Simulation summary

Formula; Symmetry; Case; Theory; Remark; Result; experimental value
Sr3ZrTi2O9; P-3m1; +1.5% shear strain between [11-20] and [0001]; PBEsol; -; "mean distance to the closest neighbouring atom 2.112 Å; d_min(Zr–first shell) 2.043 Å; largest Zr–ligand distance in the first coordination shell 2.063 Å"; -
Pb2ZrRuO6; P4mm; -; MACE-MPA-0 (machine-learned potential); -; formation energy -1.8 eV atom⁻¹; -
L12 TaIr3; Pm-3m; -; r²SCAN+rVV10; -; average volume per atom 15 Å3/atom; volume = 14.70 Å³/atom (diffraction)
ordered Ge0.25Si0.75; P-4m2; +3.6% biaxial strain in the (100) plane, other dimensions held; Tersoff (force field); without LO-TO splitting; highest optical phonon frequency at Γ 478 1/cm; Ge0.25Si0.75 (diamond-type random alloy, Fd-3m): highest zone-centre phonon = 502 cm⁻¹ (film, 300 K, Raman scattering)
SnSe; P6_3/mmc; -; rev-vdW-DF2; -; average volume per atom 28 Å3/atom; SnSe (Fm-3m): volume = 27.27 Å³/atom (diffraction)
In2MnTiTe4; I-42m; -; PBEsol; -; "theoretical density 6.082 g/cm³; mean distance to the closest neighbouring atom 2.796 Å; unit-cell parameter a 8.344 Å; length of lattice vector c 6.610 Å; mean Ti-site bond distance (CN = 4) 2.616 Å"; -
Hf4ZnSi; I422; -1% uniaxial strain along [110]; PBE; -; average transverse strain 0.311 %; -
zinc-blende InP; F-43m; -; LDA; -; average volume per atom 25 Å3/atom; volume = 25.03 Å³/atom (diffraction)